Calculations on TiAu4Zn3 in P4/mmm with PET-OMAD-S (machine-learned potential) yield a volume of 15.7 Å³/atom.

With TPSS, we obtain for Pt2CuZn in P4/mmm a volume of 13.9 Å³/atom.

With PET-MAD-S 1.6 (machine-learned potential), we obtain for orthorhombic Pb₂SnS₃ in #71 a volume of 26.1 Å³/atom.

With HSE06, we obtain for orthorhombic Ti₄TaV₃Mn₂ in #38 (+2% uniaxial strain along [100]) a volume of 14.6 Å³/atom.

Calculations on monoclinic MgHg₃SSe₂Te in #8 with PBEsol yield a volume of 28.6 Å³/atom.

Calculations on RbK3Br4F4 in Amm2 with SevenNet-0 (machine-learned potential) yield a volume of 26.5 Å³/atom.

Calculations on tetragonal HfZr₂GeO₈ in #111 with r2SCAN yield a volume of 10.8 Å³/atom.

Calculations on MgZr3N in Pmmm (at 4 GPa) with OFR2 yield a volume of 18.1 Å³/atom.

With SG4, we obtain for orthorhombic La₄NiAl₃ in #25 a volume of 26.4 Å³/atom.

With MACE-MPA-0 (machine-learned potential), we obtain for rhombohedral Ca₂HgO₃ in #166 a volume of 16.4 Å³/atom.

With HISS, we obtain for hexagonal Ge₅C in #187 a volume of 18.7 Å³/atom.

With PBEsol, we obtain for rhombohedral RuNi₄ in #166 a volume of 11.2 Å³/atom.

With SevenNet-0 (machine-learned potential), we obtain for rhombohedral Zr₂V₂W₃ in #166 a volume of 16.9 Å³/atom.

Calculations on monoclinic ordered GeS₀.₅Te₀.₅ in #8 (+1.5% biaxial strain in the (100) plane) with HSE06 yield a volume of 24.6 Å³/atom.

Calculations on orthorhombic HfZrN in #65 with HISS yield a volume of 15.6 Å³/atom.

With PBEsol, we obtain for tetragonal Li₂TlAsSe₄ in #121 a volume of 24.3 Å³/atom.

Calculations on InGaAl2N4 in P3m1 with PET-MAD-S 1.6 (machine-learned potential) yield a volume of 11.9 Å³/atom.

With LDA, we obtain for hexagonal SrZn₂ in #191 a volume of 23.0 Å³/atom. When SrZn2 (Imma) is measured, the volume is 24.28 Å³/atom (diffraction).

With LDA, we obtain for trigonal Sn₄TiS₄Se₆ in #156 (+0.75% biaxial strain in the (0001) plane) a volume of 23.0 Å³/atom.

With optPBE-vdW, we obtain for monoclinic Cu₂CdGeSeSTe₂ in #8 a volume of 26.1 Å³/atom.

With mBEEF, we obtain for B2 PdIn (+0.8% uniaxial strain along [110]) a volume of 17.3 Å³/atom.

With r2SCAN+D3(BJ)+SOC, we obtain for tetragonal Ta₂Ir in #139 a volume of 16.6 Å³/atom.

With PBEsol, we obtain for monoclinic Zr₅W in #12 a volume of 20.9 Å³/atom.

Calculations on cubic ordered Ge₀.₁₂₅Si₀.₈₇₅ in #215 (-1.2% uniaxial strain along [111]) with MACE-MPA-0 (machine-learned potential) yield a volume of 20.6 Å³/atom.

With rSCAN, we obtain for cubic CrAl in #221 (remark: not the ground state) a volume of 13.9 Å³/atom.

Calculations on La3LuCu4O4 in I4mm with PBEsol yield a volume of 18.2 Å³/atom.

With HSE06, we obtain for tetragonal Sr₂NbO₄ in #139 a volume of 14.5 Å³/atom.

Calculations on cubic NaRa₂O₆Cl in #225 with HSE06 yield a volume of 13.8 Å³/atom.

Calculations on In3GaAs2P2 in Pmm2 with HSE06 yield a volume of 25.6 Å³/atom.

With r2SCAN, we obtain for tetragonal Sc₂NiTl in #123 a volume of 19.2 Å³/atom.

With LDA, we obtain for AlIn3P3Sb in Pm (+2.4% uniaxial strain along [100]) a volume of 25.7 Å³/atom.

With PBEsol, we obtain for rhombohedral In₇PAs₅Sb in #160 a volume of 28.7 Å³/atom.